{"formula": "GaBNP", "case": "sheet", "xc": "PBEsol", "ionization potential [eV]": 5.43}
{"formula": "LiCN4H2O", "sg": "P-1", "case": "sheet, 1 layer", "xc": "r²SCAN+D3(BJ)", "remark": "doubtful", "mean electron effective mass [electron masses]": 5.04}
{"formula": "Ba3O", "sg": "Cmme, No. 67", "xc": "HSE06", "remark": "doubtful: it includes the strain energy of another functional's geometry", "formation energy [eV per atom]": -1.31}
{"formula": "γ′-GaSe", "expt.": "GaSe (P63/mmc): volume = 24.13 Å³/atom (diffraction)", "xc": "HSE06+D3(BJ)", "volume [Å³ per atom]": 23.7}